Calculated properties

Pt3Ge2 (space group Cmcm) was studied in r2SCAN meta-GGA, where its B_0 equals 188 GPa. Within HSE06+D3, chalcopyrite AgInSe2 is found to have a cell volume per atom of 27 Å³/atom. In the lab, it shows a volume of 27.27 Å³/atom (diffraction). BaLa3Te4 (space group R-3m) was studied in r2SCAN+rVV10, where its formation energy equals -1.9 eV atom⁻¹. orthorhombic In2 La1 Ru1 (space group Cmcm, orthorhombic) was studied in r2SCAN meta-GGA, where its formation energy equals -0.5 eV atom⁻¹. The (1 5 0) surface of orthorhombic N1 Zn1 Zr2 (space group Cmcm, orthorhombic) was studied in r2SCAN meta-GGA, where its E_vac − E_F equals 3.5 eV. Within r2SCAN meta-GGA, the (2 0 -1) surface of double perovskite NaLaMgWO6 (space group C2/m, monoclinic) is found to have a surface energy γ of 1.1 J/m^2. Within DD-RSH-CAM with spin-orbit coupling, orthorhombic O4 Pb1 Sr2 (space group Pbam, orthorhombic) is found to have a calculated E_gap of 3.7 eV. Experimentally, it has a band gap of 1.75 eV (orthorhombic Pbam, powder, 300 K, UV-Vis diffuse reflectance). V3N2 (space group R-3c) was studied in r2SCAN meta-GGA, where its elongation ratio of the Wulff shape equals 1.14, its degree of flatness of the equilibrium particle shape equals 1, its Wulff-averaged surface energy equals 2.32 J/m^2, its formation energy of a 5 nm nanoparticle equals -0.973 eV atom⁻¹ and its sphericity of the Wulff shape equals 0.95. The (11-3) surface of PdHf14ZrO32 (space group P1) was studied in r2SCAN meta-GGA, where its surface energy γ equals 1.3 J/m^2. Within r2SCANh, monoclinic Cu8 Ga7 O16 Rh1 (space group C2/m, monoclinic) is found to have a ρ_calc of 6.44 g/cm^3 and a decomposition energy (negative if stable) of -5 meV atom⁻¹. The (3 1 0) surface of orthorhombic Pd6 Si1 (space group Cmcm, orthorhombic) was studied in r2SCAN meta-GGA, where its E_vac − E_F equals 5.0 eV. Within r2SCAN meta-GGA, hexagonal Al2 Mn3 Th1 (space group P6/mmm, hexagonal) is found to have a maximum on-site magnetic moment of 3.57 μ_B, a spontaneous magnetization of 0.00 T, a Fermi-level spin polarization magnitude of 0.00 % and a lowest energy among non-FM spin configurations, referenced to FM of -100 meV per magnetic atom.